Simulation summary

Within PBE, B2 MgAg ([110] axis strained by +3%, remaining dimensions unchanged) is found to have a lowest optical phonon at the zone centre (negative if imaginary) of 170.7 cm⁻¹.
Within PET-OMat-S (machine-learned potential), TaVMoO₈ [Cm] is found to have a lowest optical phonon at the zone centre (negative if imaginary) of -205.7 cm⁻¹.
Within PBEsol, SnGeN2 [Ima2] (+2.4% shear strain between [001] and [100]) is found to have a mean electron effective mass of 0.26 m_e.
Within r²SCAN+D3(BJ), zincblende GaN ([111] axis strained by +3%, remaining dimensions unchanged) is found to have an energy relative to the unstrained cell of 13.13 meV/atom and a uniaxial stress, positive in tension of 12.14 GPa.
Experiment gives Li (Fm-3m) a volume of 21.35 Å³/atom (diffraction). Within PBE, face-centered cubic Li is found to have a volume of 20 Å³/atom.
PbGe₂SiO₈ [P2] was studied in LDA, where its mean electron effective mass equals 0.17 m_e.
MgZnSiO4 [C2/m] (-3% uniaxial strain along [010]) was studied in PBE, where its theoretical smallest direct gap equals 3.182 eV.
Within PBEsol, GeSi₃O₈ [Cmmm] (+0.8% (001) biaxial strain) is found to have a hole mass (harmonic mean over directions) of 1.269 m_e, an energy relative to the unstrained cell of 1.313 meV/atom and a mean in-plane stress, positive in tension of 3.651 GPa.
Within PET-MAD-S 1.6+D3(BJ) (machine-learned potential), HgZnSeTe [R3m] is found to have a shear modulus (Hill average) of 17.29 GPa, a Young's modulus (Hill average) of 46.28 GPa, an elastic constant C11 of 69.19 GPa, an elastic constant C12 of 31.68 GPa, an elastic constant C13 of 35.29 GPa and an elastic constant C33 of 92.50 GPa.
In₂Ga₂NAs₃ [Pm] was studied in PBEsol, where its lowest optical phonon at the zone centre (negative if imaginary) equals 42.03 cm⁻¹.
In experiments on AlN (P63mc), the volume is 10.43 Å³/atom (diffraction). Within PBEsol, wurtzite AlN is found to have a volume of 10 Å³/atom.
TiSiP₂I₂ [Pm] (pressurized to 0.5 GPa) was studied in LDA, where its density of states within about 0.2 eV of the Fermi level equals 0.310 states/eV per atom.